compound	space group	system	method	result
Sr7Fe2Se10	C2/m	pH: 7	a Pourbaix diagram (r2SCAN, with tabulated energies of ions and oxides)	Gibbs free energy relative to the stable Pourbaix phases at 1.23 V and pH 7 3.26 eV atom⁻¹; fraction of atoms, not counting oxygen and hydrogen, that pass into solution or the gas phase at pH 7 and a potential of 1.23 V 90 %; V(O-containing solid products)/V(parent) at pH 7, E = 1.23 V 0.1
palmierite-type Ba3V2O8	-	pH: 7	a Pourbaix diagram (r2SCAN, with tabulated energies of ions and oxides)	Gibbs free energy relative to the stable Pourbaix phases at 1.23 V and pH 7 0.06 eV atom⁻¹; fraction of atoms, not counting oxygen and hydrogen, that pass into solution or the gas phase at pH 7 and a potential of 1.23 V 100 %; V(O-containing solid products)/V(parent) at pH 7, E = 1.23 V 0.0
Y13Rh4Sb9Te4	R3	pH: 7	a Pourbaix diagram (r2SCAN, with tabulated energies of ions and oxides)	Gibbs free energy relative to the stable Pourbaix phases at 1.23 V and pH 7 5.30 eV atom⁻¹; fraction of atoms, not counting oxygen and hydrogen, that pass into solution or the gas phase at pH 7 and a potential of 1.23 V 13 %; V(O-containing solid products)/V(parent) at pH 7, E = 1.23 V 1.2
Ba2RhNbO6	Cmcm	pH: 7	a Pourbaix diagram (r2SCAN, with tabulated energies of ions and oxides)	Gibbs free energy relative to the stable Pourbaix phases at 1.23 V and pH 7 0.24 eV atom⁻¹; fraction of atoms, not counting oxygen and hydrogen, that pass into solution or the gas phase at pH 7 and a potential of 1.23 V 50 %; V(O-containing solid products)/V(parent) at pH 7, E = 1.23 V 0.5
K3U4O12	P4mm	pH: 7	a Pourbaix diagram (r2SCAN+U, with tabulated energies of ions and oxides)	Gibbs free energy relative to the stable Pourbaix phases at 1.23 V and pH 7 0.18 eV atom⁻¹; fraction of atoms, not counting oxygen and hydrogen, that pass into solution or the gas phase at pH 7 and a potential of 1.23 V 43 %
Ba2CuMoO6	I4/mmm	pH: 7	a Pourbaix diagram (r2SCAN, with tabulated energies of ions and oxides)	Gibbs free energy relative to the stable Pourbaix phases at 1.23 V and pH 7 0.22 eV atom⁻¹; fraction of atoms, not counting oxygen and hydrogen, that pass into solution or the gas phase at pH 7 and a potential of 1.23 V 75 %; V(O-containing solid products)/V(parent) at pH 7, E = 1.23 V 0.2
ScNiAs	R3m	pH: 7	a Pourbaix diagram (r2SCAN, with tabulated energies of ions and oxides)	Gibbs free energy relative to the stable Pourbaix phases at 1.23 V and pH 7 4.69 eV atom⁻¹; fraction of atoms, not counting oxygen and hydrogen, that pass into solution or the gas phase at pH 7 and a potential of 1.23 V 33 %; V(O-containing solid products)/V(parent) at pH 7, E = 1.23 V 2.1
Ba2AlUO6	Fm-3m	pH: 7	a Pourbaix diagram (r2SCAN+U, with tabulated energies of ions and oxides)	Gibbs free energy relative to the stable Pourbaix phases at 1.23 V and pH 7 0.29 eV atom⁻¹; fraction of atoms, not counting oxygen and hydrogen, that pass into solution or the gas phase at pH 7 and a potential of 1.23 V 50 %
Co3(PO4)2(OH)2	P-1	pH: 7	a Pourbaix diagram (r2SCAN+U, with tabulated energies of ions and oxides)	Gibbs free energy relative to the stable Pourbaix phases at 1.23 V and pH 7 0.10 eV atom⁻¹; fraction of atoms, not counting oxygen and hydrogen, that pass into solution or the gas phase at pH 7 and a potential of 1.23 V 40 %; V(O-containing solid products)/V(parent) at pH 7, E = 1.23 V 0.5
LiCuO2	Fd-3m	pH: 7	a Pourbaix diagram (r2SCAN, with tabulated energies of ions and oxides)	Gibbs free energy relative to the stable Pourbaix phases at 1.23 V and pH 7 0.21 eV atom⁻¹; fraction of atoms, not counting oxygen and hydrogen, that pass into solution or the gas phase at pH 7 and a potential of 1.23 V 50 %; V(O-containing solid products)/V(parent) at pH 7, E = 1.23 V 0.6
Li3Cr2O5	P1	pH: 7	a Pourbaix diagram (r2SCAN+U, with tabulated energies of ions and oxides)	Gibbs free energy relative to the stable Pourbaix phases at 1.23 V and pH 7 0.37 eV atom⁻¹; fraction of atoms, not counting oxygen and hydrogen, that pass into solution or the gas phase at pH 7 and a potential of 1.23 V 100 %; V(O-containing solid products)/V(parent) at pH 7, E = 1.23 V 0.0
O3-LiFeO2	-	pH: 7	a Pourbaix diagram (r2SCAN+U, with tabulated energies of ions and oxides)	Gibbs free energy relative to the stable Pourbaix phases at 1.23 V and pH 7 0.23 eV atom⁻¹; fraction of atoms, not counting oxygen and hydrogen, that pass into solution or the gas phase at pH 7 and a potential of 1.23 V 50 %; V(O-containing solid products)/V(parent) at pH 7, E = 1.23 V 0.7